{"formula": "C1 Si1", "sg": "Cm", "xc": "Tersoff (force field)", "atomic volume [A^3/atom]": 12.1, "lab value": "C1 Si1 (R3m): volume 10.36 Å³/atom (diffraction)"}
{"formula": "ordered ZnSn0.5Si0.5O3", "sg": "R3", "case": "biaxially strained by +1% in the (11-20) plane", "xc": "PET-MAD-S 1.6 (machine-learned potential)", "atomic volume [A^3/atom]": 9.9}
{"formula": "ordered In1.5Ga0.5O3", "sg": "R3", "xc": "DFT-PBEsol", "atomic volume [A^3/atom]": 11.9}
{"formula": "C3 Ge1 Si3 Sn1", "sg": "Pm", "xc": "DFT-r2SCAN", "atomic volume [A^3/atom]": 14.0}
{"formula": "As1 Cl5", "sg": "P2_1/c", "xc": "r2SCAN+D3(BJ)", "atomic volume [A^3/atom]": 29.1}
{"formula": "Al5 Co3 Lu2", "sg": "Ibam", "xc": "DFT-PBE", "atomic volume [A^3/atom]": 16.0}
{"formula": "ordered In0.875Al0.125N", "sg": "P-42m", "xc": "PBE+D3(BJ)", "atomic volume [A^3/atom]": 15.2}
{"formula": "ordered In0.5Ga0.5As0.5Sb0.5", "sg": "R3m", "case": "biaxially strained by -2% in the (0001) plane", "xc": "PET-OMat-S (machine-learned potential)", "atomic volume [A^3/atom]": 29.3}
{"formula": "ordered Mg0.25Zn0.75O", "sg": "Cm", "case": "P = 2.5 GPa", "xc": "DFT (LDA)", "atomic volume [A^3/atom]": 11.3}
{"formula": "D022 TaAl3", "sg": "I4/mmm", "xc": "DFT-PBEsol", "atomic volume [A^3/atom]": 15.6, "lab value": "volume 15.75 Å³/atom (293 K, diffraction)"}
{"formula": "anti-CdCl2-type Cs2O", "sg": "R-3m", "case": "at 1 GPa", "xc": "PBE+D3", "atomic volume [A^3/atom]": 32.4, "lab value": "Cs2O (R-3m) at ambient pressure: volume 33.10 Å³/atom (diffraction)"}
{"formula": "ordered Ge0.3Si0.7", "sg": "R3m", "xc": "DFT-PBEsol", "atomic volume [A^3/atom]": 20.8}